Relaxed structures from a DFT study of Ni on Si's site in Si (Fd-3m)

They can include metastable forms and reference structures, such as a clean host or a free molecule. Learned potentials proposed many of the starting structures, and made any amorphous part.

A periodic cell (NiSi53, charge +2), relaxed in r2SCAN with forces of up to 0.12 eV/Å left:
54
Lattice="8.1665 -8.1665 0 8.1665 0 8.1665 0 -8.1665 8.1665" pbc="T T T"
Si 7.441 -6.145 2.019
Si 2.097 -0.638 2.009
Si 4.771 -3.394 2.097
Si 8.842 -10.176 3.387
Si 6.1 -7.504 3.412
Si 3.394 -4.767 3.417
Si 7.496 -8.823 4.767
Si 4.75 -6.096 4.802
Si 10.214 -6.128 4.77
Si 2.062 -3.39 4.787
Si 7.479 -3.397 4.786
Si 4.789 -0.69 4.795
Si 6.156 -10.216 6.107
Si 11.576 -10.192 6.144
Si 3.415 -7.537 6.142
Si 8.854 -7.477 6.129
Si 6.134 -4.76 6.147
Si 8.843 -12.966 6.161
Si 7.505 -11.559 7.492
Si 4.819 -8.851 7.485
Si 10.206 -8.836 7.495
Si 7.506 -6.116 7.496
Si 12.894 -6.103 7.486
Si 4.77 -3.392 7.494
Si 10.209 -3.398 7.494
Si 2.036 -6.209 7.564
Si 7.509 -0.589 7.559
Si 6.105 -12.908 8.808
Si 3.44 -10.21 8.808
Ni 8.847 -15.639 8.927
Si 11.584 -12.952 8.857
Si 8.864 -10.21 8.851
Si 14.293 -10.172 8.858
Si 6.161 -7.488 8.853
Si 11.552 -7.468 8.852
Si 8.846 -4.743 8.854
Si 10.222 -11.578 10.201
Si 7.514 -8.846 10.215
Si 12.903 -8.833 10.209
Si 4.812 -6.117 10.208
Si 10.198 -6.108 10.214
Si 7.491 -3.373 10.205
Si 11.607 -15.608 11.572
Si 8.872 -12.942 11.552
Si 14.312 -12.903 11.571
Si 6.148 -10.188 11.581
Si 11.571 -10.218 11.568
Si 8.857 -7.478 11.573
Si 12.94 -11.56 12.93
Si 10.215 -8.844 12.925
Si 7.501 -6.112 12.925
Si 14.298 -15.585 14.306
Si 11.559 -12.905 14.274
Si 8.874 -10.161 14.324

A periodic cell (NiSi127, charge +1, atomic moments summing to 0.5 μB), relaxed in r2SCAN:
128
Lattice="10.8887 -10.8887 0 10.8887 0 10.8887 0 -10.8887 10.8887" pbc="T T T"
Si 10.245 -8.904 1.967
Si 7.491 -6.13 2.05
Si 4.759 -3.397 2.049
Si 1.992 -0.637 1.966
Si 11.553 -12.91 3.363
Si 8.861 -10.223 3.366
Si 6.122 -7.489 3.396
Si 3.401 -4.766 3.396
Si 7.491 -8.845 4.749
Si 10.204 -6.135 4.745
Si 2.045 -3.395 4.747
Si 4.756 -0.683 4.746
Si 10.208 -11.568 4.756
Si 12.928 -8.851 4.757
Si 4.763 -6.126 4.765
Si 7.489 -3.4 4.764
Si 11.565 -15.652 6.121
Si 8.847 -12.931 6.117
Si 14.291 -12.929 6.111
Si 6.126 -10.212 6.121
Si 11.568 -10.21 6.118
Si 3.402 -7.487 6.129
Si 8.848 -7.487 6.111
Si 6.126 -4.763 6.115
Si 10.21 -14.288 7.48
Si 7.491 -11.567 7.479
Si 12.932 -11.571 7.476
Si 4.761 -8.842 7.494
Si 10.207 -8.845 7.476
Si 15.647 -8.849 7.48
Si 2.048 -6.131 7.496
Si 7.485 -6.124 7.478
Si 12.929 -6.13 7.481
Si 4.765 -3.404 7.478
Si 10.202 -3.392 7.501
Si 7.494 -0.686 7.499
Si 14.294 -15.652 8.845
Si 8.847 -15.647 8.838
Si 6.133 -12.93 8.838
Si 11.571 -12.928 8.84
Si 17.013 -12.933 8.846
Si 8.851 -10.207 8.84
Si 14.287 -10.211 8.841
Si 6.127 -7.484 8.845
Si 11.567 -7.489 8.841
Si 8.844 -4.763 8.846
Si 11.569 -18.393 8.88
Si 3.39 -10.207 8.875
Si 10.215 -17 10.205
Si 7.495 -14.284 10.205
Si 12.934 -14.287 10.2
Si 4.781 -11.562 10.203
Si 10.211 -11.568 10.201
Si 15.648 -11.572 10.2
Si 18.356 -8.851 10.205
Si 7.493 -8.844 10.2
Si 12.928 -8.849 10.201
Si 4.779 -6.111 10.203
Si 10.206 -6.128 10.2
Si 15.645 -6.132 10.206
Si 7.474 -3.414 10.204
Si 12.927 -3.419 10.206
Si 2.044 -8.854 10.3
Si 10.211 -0.67 10.32
Ni 11.575 -21.09 11.514
Si 8.859 -18.388 11.534
Si 6.125 -15.652 11.544
Si 3.392 -12.916 11.533
Si 14.317 -18.351 11.573
Si 17.014 -15.652 11.571
Si 11.575 -15.642 11.567
Si 19.71 -12.953 11.58
Si 8.854 -12.925 11.569
Si 14.289 -12.928 11.567
Si 6.137 -10.203 11.568
Si 11.569 -10.209 11.566
Si 17.001 -10.214 11.569
Si 8.851 -7.488 11.567
Si 14.285 -7.491 11.569
Si 11.563 -4.775 11.569
Si 12.941 -17 12.923
Si 10.212 -14.286 12.928
Si 15.65 -14.29 12.926
Si 7.494 -11.566 12.928
Si 12.929 -11.568 12.929
Si 18.356 -11.579 12.929
Si 4.78 -8.837 12.924
Si 10.21 -8.848 12.929
Si 15.647 -8.849 12.929
Si 7.489 -6.127 12.926
Si 12.928 -6.129 12.929
Si 10.199 -3.418 12.927
Si 14.27 -21.08 14.247
Si 11.587 -18.401 14.244
Si 17.023 -18.371 14.297
Si 19.732 -15.663 14.297
Si 8.85 -15.649 14.284
Si 14.295 -15.645 14.297
Si 6.129 -12.926 14.284
Si 11.569 -12.927 14.292
Si 17.001 -12.935 14.299
Si 8.853 -10.208 14.293
Si 14.287 -10.208 14.293
Si 11.569 -7.489 14.293
Si 15.654 -17.013 15.651
Si 12.929 -14.284 15.655
Si 18.374 -14.293 15.651
Si 10.21 -11.568 15.656
Si 15.645 -11.567 15.657
Si 7.494 -8.849 15.655
Si 12.931 -8.846 15.655
Si 10.21 -6.132 15.656
Si 17.013 -21.09 17.01
Si 14.291 -18.376 17.005
Si 19.739 -18.378 17.023
Si 11.577 -15.653 17.011
Si 17.014 -15.653 17.013
Si 8.85 -12.927 17.018
Si 14.288 -12.927 17.024
Si 11.57 -10.207 17.016
Si 18.375 -17.014 18.376
Si 15.652 -14.291 18.376
Si 12.925 -11.559 18.39
Si 10.217 -8.853 18.391
Si 17.005 -18.374 19.726
Si 14.292 -15.659 19.727
Si 19.757 -21.09 19.772
Si 11.578 -12.903 19.776

A periodic cell (NiSi127, charge +1, atomic moments summing to 0.6 μB), relaxed in r2SCAN:
128
Lattice="10.8887 -10.8887 0 10.8887 0 10.8887 0 -10.8887 10.8887" pbc="T T T"
Si 10.26 -8.894 2.003
Si 7.491 -6.128 2.038
Si 4.756 -3.394 2.033
Si 1.981 -0.619 1.972
Si 11.553 -12.908 3.376
Si 8.861 -10.22 3.387
Si 6.126 -7.485 3.396
Si 3.4 -4.758 3.393
Si 2.043 -3.393 4.747
Si 4.754 -0.681 4.747
Si 10.206 -11.57 4.764
Si 7.491 -8.841 4.752
Si 12.93 -8.845 4.763
Si 4.764 -6.12 4.757
Si 10.205 -6.128 4.753
Si 7.482 -3.401 4.757
Si 11.564 -15.648 6.119
Si 8.845 -12.935 6.126
Si 14.287 -12.925 6.114
Si 6.129 -10.215 6.12
Si 11.569 -10.208 6.12
Si 3.403 -7.486 6.122
Si 8.851 -7.487 6.117
Si 6.125 -4.763 6.121
Si 10.21 -14.293 7.487
Si 7.488 -11.569 7.485
Si 12.929 -11.568 7.48
Si 4.765 -8.841 7.483
Si 10.209 -8.848 7.48
Si 15.653 -8.849 7.487
Si 2.048 -6.126 7.485
Si 7.487 -6.124 7.479
Si 12.928 -6.126 7.484
Si 4.762 -3.4 7.476
Si 10.204 -3.403 7.482
Si 7.489 -0.686 7.486
Si 8.847 -15.655 8.847
Si 14.289 -15.648 8.845
Si 6.129 -12.935 8.844
Si 11.57 -12.928 8.842
Si 17.011 -12.927 8.845
Si 8.851 -10.207 8.843
Si 14.289 -10.209 8.843
Si 6.129 -7.489 8.846
Si 11.568 -7.488 8.843
Si 8.851 -4.765 8.845
Si 11.563 -18.388 8.862
Si 3.399 -10.219 8.855
Si 10.212 -17.012 10.211
Si 7.49 -14.292 10.208
Si 12.929 -14.286 10.205
Si 4.772 -11.569 10.206
Si 10.21 -11.568 10.205
Si 15.648 -11.568 10.205
Si 2.017 -8.891 10.245
Si 18.374 -8.851 10.211
Si 7.492 -8.849 10.205
Si 12.929 -8.848 10.204
Si 4.761 -6.127 10.197
Si 10.209 -6.129 10.205
Si 15.653 -6.129 10.208
Si 7.491 -3.398 10.197
Si 12.93 -3.41 10.205
Si 10.258 -0.655 10.244
Ni 11.554 -21.079 11.541
Si 8.865 -18.392 11.562
Si 14.281 -18.387 11.582
Si 6.124 -15.651 11.562
Si 17.015 -15.652 11.58
Si 11.571 -15.647 11.567
Si 3.382 -12.909 11.553
Si 8.85 -12.928 11.567
Si 14.288 -12.926 11.567
Si 19.75 -12.918 11.582
Si 6.131 -10.207 11.566
Si 11.569 -10.208 11.566
Si 17.007 -10.209 11.567
Si 8.852 -7.489 11.567
Si 14.289 -7.488 11.567
Si 11.569 -4.769 11.566
Si 12.929 -17.007 12.929
Si 10.21 -14.288 12.93
Si 15.648 -14.287 12.928
Si 7.49 -11.567 12.928
Si 12.928 -11.568 12.93
Si 18.368 -11.568 12.928
Si 4.775 -8.846 12.929
Si 10.21 -8.849 12.93
Si 15.649 -8.848 12.93
Si 7.491 -6.13 12.928
Si 12.929 -6.128 12.929
Si 10.207 -3.413 12.929
Si 14.269 -21.08 14.265
Si 11.58 -18.386 14.279
Si 17.019 -18.373 14.297
Si 8.848 -15.654 14.286
Si 19.734 -15.658 14.297
Si 14.293 -15.649 14.294
Si 6.119 -12.926 14.281
Si 11.569 -12.928 14.292
Si 17.011 -12.932 14.294
Si 8.85 -10.209 14.292
Si 14.289 -10.208 14.291
Si 11.57 -7.488 14.291
Si 15.652 -17.013 15.651
Si 12.928 -14.29 15.652
Si 18.374 -14.292 15.651
Si 10.21 -11.568 15.654
Si 15.65 -11.568 15.652
Si 7.49 -8.849 15.654
Si 12.93 -8.848 15.652
Si 10.21 -6.13 15.654
Si 17.01 -21.092 17.008
Si 14.295 -18.373 17.015
Si 19.737 -18.376 17.018
Si 11.573 -15.655 17.009
Si 17.014 -15.654 17.014
Si 8.848 -12.93 17.012
Si 14.292 -12.931 17.014
Si 11.571 -10.209 17.015
Si 18.376 -17.015 18.375
Si 15.652 -14.291 18.373
Si 12.929 -11.568 18.373
Si 10.213 -8.852 18.376
Si 17.016 -18.375 19.735
Si 14.296 -15.657 19.733
Si 11.579 -12.927 19.742
Si 19.751 -21.09 19.752

A periodic cell (NiSi53, charge +2), relaxed in HSE06:
54
Lattice="8.1665 -8.1665 0 8.1665 0 8.1665 0 -8.1665 8.1665" pbc="T T T"
Si 7.455 -6.073 2.063
Si 4.771 -3.395 2.102
Si 2.094 -0.71 2.063
Si 8.825 -10.212 3.414
Si 6.117 -7.507 3.412
Si 3.394 -4.774 3.416
Si 7.501 -8.83 4.769
Si 4.756 -6.097 4.795
Si 10.211 -6.122 4.774
Si 2.075 -3.407 4.792
Si 7.468 -3.384 4.789
Si 4.785 -0.693 4.791
Si 8.809 -12.945 6.148
Si 6.137 -10.197 6.114
Si 11.575 -10.196 6.15
Si 8.855 -7.478 6.136
Si 3.385 -7.524 6.151
Si 6.133 -4.759 6.15
Si 7.498 -11.536 7.482
Si 4.8 -8.835 7.482
Si 10.212 -8.834 7.49
Si 1.999 -6.165 7.535
Si 7.501 -6.118 7.49
Si 12.911 -6.117 7.485
Si 4.769 -3.396 7.49
Si 10.216 -3.417 7.484
Si 7.534 -0.631 7.519
Si 6.115 -12.901 8.794
Si 3.432 -10.216 8.794
Si 11.561 -12.941 8.863
Si 8.857 -10.194 8.855
Si 14.312 -10.185 8.859
Si 6.144 -7.476 8.855
Si 11.57 -7.48 8.857
Si 8.852 -4.757 8.856
Ni 8.848 -15.652 8.953
Si 10.222 -11.551 10.197
Si 7.504 -8.832 10.206
Si 12.932 -8.84 10.199
Si 4.787 -6.112 10.198
Si 10.209 -6.12 10.204
Si 7.494 -3.395 10.198
Si 11.594 -15.605 11.577
Si 8.894 -12.907 11.577
Si 14.294 -12.908 11.568
Si 6.15 -10.182 11.58
Si 11.587 -10.208 11.568
Si 8.857 -7.477 11.574
Si 12.94 -11.559 12.928
Si 10.222 -8.842 12.908
Si 7.493 -6.11 12.907
Si 14.319 -15.592 14.309
Si 11.577 -12.921 14.282
Si 8.904 -10.181 14.309

A periodic cell (NiSi53, charge +2), relaxed in DD-RSH-CAM with forces of up to 0.10 eV/Å left:
54
Lattice="8.1665 -8.1665 0 8.1665 0 8.1665 0 -8.1665 8.1665" pbc="T T T"
Si 7.376 -5.992 2.12
Si 4.772 -3.394 2.11
Si 2.172 -0.79 2.119
Si 8.821 -10.224 3.409
Si 6.11 -7.507 3.412
Si 3.389 -4.776 3.414
Si 7.505 -8.828 4.767
Si 4.747 -6.105 4.799
Si 10.211 -6.123 4.767
Si 2.061 -3.422 4.802
Si 7.475 -3.37 4.799
Si 4.794 -0.69 4.798
Si 6.13 -10.192 6.103
Si 11.575 -10.201 6.139
Si 8.857 -7.475 6.129
Si 6.132 -4.758 6.138
Si 8.817 -12.956 6.161
Si 3.375 -7.51 6.157
Si 7.5 -11.523 7.473
Si 4.802 -8.827 7.479
Si 10.215 -8.834 7.482
Si 7.499 -6.117 7.482
Si 12.912 -6.122 7.48
Si 4.769 -3.397 7.489
Si 10.215 -3.427 7.476
Si 7.537 -0.629 7.522
Si 1.984 -6.185 7.551
Si 6.103 -12.882 8.778
Si 11.549 -12.944 8.844
Si 3.447 -10.233 8.778
Si 8.86 -10.19 8.85
Si 14.319 -10.185 8.847
Si 11.569 -7.48 8.85
Si 8.855 -4.765 8.85
Si 6.142 -7.47 8.851
Ni 8.843 -15.658 9.031
Si 10.23 -11.541 10.192
Si 7.505 -8.827 10.198
Si 12.932 -8.84 10.189
Si 4.782 -6.105 10.188
Si 10.209 -6.125 10.201
Si 7.49 -3.409 10.191
Si 11.604 -15.607 11.574
Si 8.897 -12.894 11.573
Si 14.294 -12.917 11.563
Si 6.156 -10.176 11.575
Si 11.589 -10.198 11.565
Si 8.855 -7.476 11.57
Si 12.94 -11.559 12.918
Si 10.224 -8.835 12.908
Si 7.495 -6.109 12.909
Si 14.33 -15.602 14.311
Si 11.582 -12.925 14.271
Si 8.903 -10.17 14.312

A periodic cell (NiSi53, charge +2), relaxed in DD-RSH-CAM:
54
Lattice="8.1665 -8.1665 0 8.1665 0 8.1665 0 -8.1665 8.1665" pbc="T T T"
Si 4.772 -3.395 2.097
Si 7.325 -5.957 2.168
Si 2.216 -0.831 2.167
Si 8.826 -10.23 3.415
Si 6.096 -7.505 3.422
Si 3.391 -4.772 3.416
Si 7.506 -8.826 4.771
Si 4.75 -6.111 4.799
Si 10.207 -6.127 4.768
Si 2.056 -3.409 4.797
Si 7.482 -3.377 4.801
Si 4.794 -0.683 4.803
Si 8.822 -12.937 6.138
Si 6.134 -10.195 6.102
Si 11.583 -10.208 6.142
Si 3.397 -7.516 6.135
Si 8.856 -7.475 6.133
Si 6.123 -4.753 6.141
Si 7.505 -11.524 7.471
Si 4.808 -8.827 7.477
Si 10.216 -8.839 7.481
Si 2.074 -6.099 7.471
Si 7.495 -6.115 7.483
Si 12.905 -6.123 7.477
Si 4.776 -3.391 7.512
Si 10.209 -3.428 7.474
Si 7.473 -0.688 7.476
Si 6.1 -12.882 8.767
Si 3.449 -10.235 8.768
Si 8.862 -10.191 8.847
Si 11.561 -7.478 8.848
Si 8.853 -4.767 8.848
Si 11.574 -12.924 8.854
Si 14.303 -10.193 8.862
Si 6.148 -7.473 8.851
Ni 8.854 -15.644 9.036
Si 10.223 -11.545 10.196
Si 7.505 -8.835 10.202
Si 12.92 -8.835 10.196
Si 4.787 -6.113 10.193
Si 10.209 -6.12 10.207
Si 7.493 -3.411 10.196
Si 11.617 -15.617 11.587
Si 8.884 -12.889 11.581
Si 14.297 -12.921 11.566
Si 6.152 -10.182 11.579
Si 11.581 -10.201 11.568
Si 8.854 -7.477 11.567
Si 12.94 -11.561 12.919
Si 10.215 -8.836 12.912
Si 7.498 -6.114 12.913
Si 14.314 -15.604 14.3
Si 11.576 -12.925 14.267
Si 8.892 -10.184 14.301

A periodic cell (NiSi53, charge -4), relaxed in DD-RSH-CAM:
54
Lattice="8.1665 -8.1665 0 8.1665 0 8.1665 0 -8.1665 8.1665" pbc="T T T"
Si 1.94 -0.569 1.916
Si 7.517 -6.144 2.03
Si 4.744 -3.384 2.029
Si 8.911 -10.159 3.368
Si 6.137 -7.427 3.403
Si 3.396 -4.753 3.436
Si 7.495 -8.836 4.723
Si 10.206 -6.127 4.726
Si 4.749 -6.149 4.778
Si 2.001 -3.392 4.768
Si 7.505 -3.39 4.777
Si 4.752 -0.642 4.765
Si 6.14 -10.197 6.123
Si 11.575 -10.215 6.138
Si 8.843 -7.476 6.129
Si 6.103 -4.747 6.142
Si 8.901 -12.951 6.166
Si 3.382 -7.433 6.167
Si 7.487 -11.585 7.485
Si 4.747 -8.849 7.477
Si 10.206 -8.842 7.48
Si 7.478 -6.115 7.483
Si 12.952 -6.123 7.485
Si 4.755 -3.398 7.524
Si 10.212 -3.385 7.476
Si 7.539 -0.64 7.543
Si 1.994 -6.186 7.558
Ni 8.742 -15.554 8.778
Si 11.542 -12.953 8.812
Si 14.312 -10.182 8.808
Si 6.128 -12.93 8.908
Si 3.366 -10.172 8.896
Si 8.851 -10.214 8.867
Si 6.107 -7.477 8.864
Si 11.577 -7.487 8.864
Si 8.841 -4.747 8.862
Si 10.209 -11.596 10.209
Si 7.48 -8.842 10.207
Si 12.966 -8.839 10.204
Si 4.729 -6.119 10.21
Si 10.205 -6.12 10.207
Si 7.486 -3.363 10.205
Si 11.525 -15.71 11.539
Si 8.796 -12.933 11.577
Si 14.302 -12.934 11.567
Si 6.113 -10.203 11.599
Si 11.558 -10.187 11.567
Si 8.843 -7.482 11.596
Si 12.929 -11.563 12.911
Si 10.206 -8.843 12.959
Si 7.482 -6.119 12.958
Si 14.309 -15.705 14.328
Si 11.564 -12.94 14.294
Si 8.795 -10.193 14.326

A periodic cell (NiSi53, net moment 2 μB), relaxed in DD-RSH-CAM with forces of up to 0.11 eV/Å left:
54
Lattice="8.1665 -8.1665 0 8.1665 0 8.1665 0 -8.1665 8.1665" pbc="T T T"
Si 7.441 -6.087 2.094
Si 4.767 -3.404 2.05
Si 2.173 -0.804 2.232
Si 8.817 -10.246 3.429
Si 6.108 -7.491 3.395
Si 3.391 -4.776 3.391
Si 7.478 -8.841 4.763
Si 4.754 -6.131 4.761
Si 10.206 -6.113 4.765
Si 2.039 -3.43 4.779
Si 7.493 -3.393 4.763
Si 4.792 -0.679 4.779
Si 8.863 -12.953 6.131
Si 6.115 -10.206 6.121
Si 11.571 -10.211 6.117
Si 8.845 -7.482 6.118
Si 3.376 -7.448 6.123
Si 6.114 -4.755 6.111
Si 7.501 -11.564 7.462
Si 4.76 -8.815 7.46
Si 10.207 -8.845 7.47
Si 2.006 -6.148 7.514
Si 7.481 -6.115 7.466
Si 12.927 -6.136 7.463
Si 4.76 -3.401 7.49
Si 10.181 -3.393 7.462
Si 7.501 -0.639 7.516
Si 6.134 -12.938 8.799
Si 11.554 -12.938 8.792
Si 3.397 -10.196 8.797
Si 8.849 -10.206 8.839
Si 14.295 -10.193 8.792
Si 6.125 -7.476 8.838
Si 11.567 -7.486 8.839
Si 8.839 -4.758 8.838
Ni 8.922 -15.732 8.956
Si 10.22 -11.572 10.178
Si 12.934 -8.854 10.179
Si 7.493 -8.834 10.187
Si 4.761 -6.104 10.175
Si 10.197 -6.128 10.187
Si 7.469 -3.392 10.175
Si 11.615 -15.619 11.597
Si 8.857 -12.919 11.557
Si 14.289 -12.923 11.559
Si 6.14 -10.197 11.557
Si 11.559 -10.196 11.551
Si 8.844 -7.482 11.568
Si 12.922 -11.557 12.908
Si 10.207 -8.84 12.927
Si 7.483 -6.119 12.922
Si 14.312 -15.666 14.293
Si 11.57 -12.917 14.288
Si 8.816 -10.178 14.29

A periodic cell (NiSi53, charge -1, net moment 3 μB), relaxed in DD-RSH-CAM:
54
Lattice="8.1665 -8.1665 0 8.1665 0 8.1665 0 -8.1665 8.1665" pbc="T T T"
Si 4.764 -3.402 2.038
Si 7.413 -6.048 2.114
Si 2.117 -0.753 2.113
Si 8.856 -10.23 3.409
Si 6.103 -7.475 3.409
Si 3.396 -4.77 3.405
Si 7.489 -8.843 4.741
Si 10.209 -6.125 4.743
Si 4.745 -6.139 4.775
Si 2.027 -3.421 4.776
Si 7.499 -3.384 4.776
Si 4.782 -0.667 4.775
Si 8.875 -12.958 6.138
Si 6.126 -10.206 6.11
Si 11.578 -10.217 6.12
Si 3.374 -7.456 6.137
Si 8.848 -7.485 6.114
Si 6.115 -4.756 6.12
Si 7.498 -11.572 7.459
Si 4.759 -8.834 7.459
Si 10.211 -8.847 7.47
Si 1.987 -6.18 7.518
Si 7.485 -6.121 7.47
Si 12.938 -6.134 7.459
Si 4.763 -3.403 7.503
Si 10.199 -3.396 7.459
Si 7.541 -0.624 7.516
Si 11.545 -12.954 8.788
Si 6.119 -12.922 8.821
Si 3.41 -10.213 8.821
Si 8.848 -10.21 8.839
Si 14.315 -10.184 8.785
Si 6.122 -7.485 8.839
Si 11.574 -7.485 8.839
Si 8.847 -4.758 8.839
Ni 8.844 -15.654 8.996
Si 10.217 -11.583 10.179
Si 12.95 -8.851 10.178
Si 7.49 -8.842 10.194
Si 4.749 -6.117 10.179
Si 10.205 -6.128 10.193
Si 7.481 -3.384 10.178
Si 14.298 -12.933 11.545
Si 11.567 -10.201 11.544
Si 11.593 -15.66 11.575
Si 8.842 -12.906 11.577
Si 6.132 -10.202 11.571
Si 8.847 -7.486 11.573
Si 12.933 -11.567 12.899
Si 10.214 -8.849 12.927
Si 7.483 -6.12 12.927
Si 14.319 -15.68 14.301
Si 11.572 -12.928 14.277
Si 8.821 -10.18 14.302

A periodic cell (NiSi53, charge +1, net moment 1 μB), relaxed in HSE06:
54
Lattice="8.1665 -8.1665 0 8.1665 0 8.1665 0 -8.1665 8.1665" pbc="T T T"
Si 7.472 -6.135 2.011
Si 2.038 -0.689 2.013
Si 4.764 -3.401 2.066
Si 8.823 -10.212 3.379
Si 6.117 -7.505 3.381
Si 3.397 -4.769 3.403
Si 7.49 -8.84 4.747
Si 10.205 -6.13 4.746
Si 4.761 -6.118 4.764
Si 2.048 -3.406 4.765
Si 7.477 -3.395 4.767
Si 4.768 -0.688 4.766
Si 6.13 -10.201 6.104
Si 11.57 -10.208 6.12
Si 3.39 -7.48 6.148
Si 8.847 -7.485 6.114
Si 6.125 -4.763 6.118
Si 8.85 -12.945 6.153
Si 7.498 -11.546 7.469
Si 4.788 -8.832 7.469
Si 10.208 -8.844 7.469
Si 7.488 -6.124 7.468
Si 12.905 -6.13 7.471
Si 4.766 -3.403 7.47
Si 10.202 -3.425 7.474
Si 2.044 -6.132 7.577
Si 7.481 -0.678 7.592
Ni 8.851 -15.647 8.837
Si 6.12 -12.923 8.783
Si 11.587 -12.91 8.848
Si 3.412 -10.211 8.782
Si 8.852 -10.197 8.844
Si 6.14 -7.482 8.846
Si 11.558 -7.489 8.846
Si 8.844 -4.776 8.847
Si 14.267 -10.23 8.859
Si 10.221 -11.549 10.194
Si 12.909 -8.856 10.2
Si 7.497 -8.84 10.204
Si 4.783 -6.112 10.192
Si 10.204 -6.129 10.206
Si 7.477 -3.422 10.197
Si 11.572 -15.627 11.537
Si 8.874 -12.933 11.535
Si 14.297 -12.938 11.582
Si 6.135 -10.197 11.567
Si 11.564 -10.204 11.586
Si 8.847 -7.482 11.579
Si 12.934 -11.57 12.923
Si 10.207 -8.833 12.941
Si 7.496 -6.126 12.945
Si 14.309 -15.643 14.32
Si 11.563 -12.933 14.268
Si 8.863 -10.184 14.321

A periodic cell (NiSi53), relaxed in HSE06 with forces of up to 0.17 eV/Å left:
54
Lattice="8.1665 -8.1665 0 8.1665 0 8.1665 0 -8.1665 8.1665" pbc="T T T"
Si 7.575 -6.241 1.912
Si 1.938 -0.579 1.911
Si 4.766 -3.4 2.039
Si 8.843 -10.174 3.343
Si 6.15 -7.49 3.347
Si 3.405 -4.76 3.397
Si 7.486 -8.846 4.736
Si 4.783 -6.124 4.736
Si 10.207 -6.126 4.739
Si 2.041 -3.387 4.739
Si 7.487 -3.409 4.748
Si 4.753 -0.68 4.744
Si 6.136 -10.201 6.118
Si 11.562 -10.202 6.111
Si 8.846 -7.487 6.109
Si 6.132 -4.77 6.111
Si 8.901 -12.94 6.17
Si 3.404 -7.43 6.164
Si 4.762 -3.404 7.449
Si 7.509 -11.558 7.47
Si 4.78 -8.825 7.467
Si 10.204 -8.843 7.473
Si 7.491 -6.127 7.473
Si 12.914 -6.138 7.474
Si 10.194 -3.414 7.477
Si 2.125 -6.06 7.64
Si 7.401 -0.747 7.682
Ni 8.851 -15.647 8.593
Si 6.151 -12.954 8.792
Si 3.382 -10.179 8.792
Si 11.642 -12.859 8.881
Si 14.207 -10.29 8.895
Si 8.85 -10.197 8.854
Si 6.138 -7.482 8.853
Si 11.557 -7.49 8.855
Si 8.843 -4.774 8.855
Si 10.222 -11.542 10.215
Si 12.896 -8.861 10.223
Si 7.497 -8.836 10.217
Si 4.795 -6.11 10.215
Si 10.201 -6.131 10.217
Si 7.473 -3.432 10.222
Si 11.54 -15.643 11.51
Si 8.856 -12.966 11.507
Si 14.309 -12.951 11.626
Si 6.127 -10.206 11.564
Si 11.546 -10.193 11.626
Si 8.849 -7.484 11.605
Si 12.931 -11.568 12.942
Si 10.197 -8.822 12.997
Si 7.508 -6.139 12.997
Si 14.303 -15.689 14.344
Si 11.56 -12.936 14.282
Si 8.813 -10.184 14.351

A periodic cell (NiSi53, charge -1, net moment 1 μB), relaxed in HSE06:
54
Lattice="8.1665 -8.1665 0 8.1665 0 8.1665 0 -8.1665 8.1665" pbc="T T T"
Si 7.635 -6.296 1.985
Si 4.764 -3.402 2.014
Si 1.882 -0.517 1.985
Si 8.845 -10.171 3.376
Si 6.153 -7.49 3.38
Si 3.411 -4.755 3.394
Si 4.779 -6.128 4.735
Si 2.037 -3.388 4.735
Si 7.491 -3.412 4.741
Si 4.754 -0.676 4.739
Si 7.475 -8.857 4.772
Si 10.22 -6.113 4.775
Si 8.901 -12.935 6.138
Si 6.12 -10.216 6.146
Si 11.574 -10.213 6.111
Si 8.847 -7.486 6.128
Si 3.405 -7.433 6.133
Si 6.12 -4.759 6.111
Si 7.509 -11.583 7.477
Si 10.214 -8.854 7.478
Si 4.755 -8.825 7.475
Si 7.48 -6.118 7.478
Si 12.94 -6.143 7.478
Si 4.765 -3.401 7.478
Si 10.188 -3.388 7.481
Si 2.077 -6.104 7.564
Si 7.462 -0.688 7.596
Ni 8.855 -15.642 8.66
Si 6.195 -13.002 8.83
Si 11.601 -12.901 8.836
Si 14.26 -10.237 8.841
Si 3.334 -10.135 8.83
Si 8.853 -10.212 8.855
Si 6.123 -7.48 8.855
Si 11.57 -7.492 8.855
Si 8.84 -4.761 8.855
Si 10.222 -11.573 10.21
Si 12.928 -8.861 10.213
Si 7.488 -8.846 10.208
Si 4.765 -6.11 10.211
Si 10.207 -6.125 10.209
Si 7.474 -3.399 10.212
Si 11.538 -15.646 11.546
Si 8.852 -12.969 11.542
Si 14.304 -12.94 11.595
Si 6.118 -10.216 11.56
Si 11.555 -10.199 11.595
Si 8.847 -7.486 11.586
Si 12.93 -11.569 12.935
Si 10.201 -8.835 12.967
Si 7.498 -6.132 12.967
Si 14.297 -15.697 14.307
Si 11.574 -12.922 14.315
Si 8.801 -10.194 14.313
